First-principles data

Task: estimate the HSEsol result for cubic magnesium peroxide.
Answer: computed least direct gap 6.74 eV, density 3.39 g/cm³ and energy above competing phases 119 meV/atom
In experiments on MgO2 (Pa-3), the density is 3.3 g/cm³. In experiments on MgO2 (Pa-3), the optical gap is 4.41 eV (nanostructure, UV-Vis absorption).